crystal; space group; method; remark; result; observed
half-Heusler MgCuSn; -; r²SCAN; -; "width of the transparency window above the lowest plasmon 0.02 eV; width of the hyperbolic energy window 0.00 eV; CIELAB chroma C*ab 38; CIE L* 55; CIELAB red–green component 22; CIELAB b* -31"; -
MgGa2S4; R-3m; r2SCAN+rVV10; -; net magnetic moment μ 0.00 μB/atom; -
Ba2Hg; I4/mmm; phonons alone in r2SCAN, at 300 K; -; r2SCAN electron mean free path at 300 K 5.4 nm; -
Ag2CdI4; I-4; HSE06; -; calculated lowest direct bandgap 2.86 eV; -
Re2RuB; Cmcm; r²SCAN; -; net magnetic moment μ 0.00 μB/atom; -
KNaAl2Te4; I422; r2SCAN+rVV10; without LO-TO splitting; ω_max(Γ) 345 cm-1; -
SnS2; Fd-3m; r2SCAN+rVV10; -; "frequency of the lowest-lying optical mode 63 cm-1; ω_max(Γ) with LO–TO splitting 340 cm-1"; -
TiPd2; Immm; r²SCAN; -; net magnetic moment μ 0.00 μB/atom; -
Ag2InGaSe4; I-4; HSE06; -; volume 26.7 A^3/atom; -
ZnAs; Pbca; r2SCANh; -; calculated band-gap energy 1.05 eV; band gap = 0.9 eV (diffuse reflectance)
Rb3GaF6; Fm-3m; r²SCAN; -; "mass per unit volume 4.00 g/cm3; decomposition energy (negative if stable) 19 meV/atom; cohesive energy (E_coh) 4.06 eV/atom"; -
Zr3Tc2Ge3; Cmcm; r²SCAN; -; "mass per unit volume 7.96 g/cm3; decomposition energy (negative if stable) 174 meV/atom; cohesive energy (E_coh) 5.79 eV/atom; density of states at the Fermi energy 0.43 per eV per atom"; -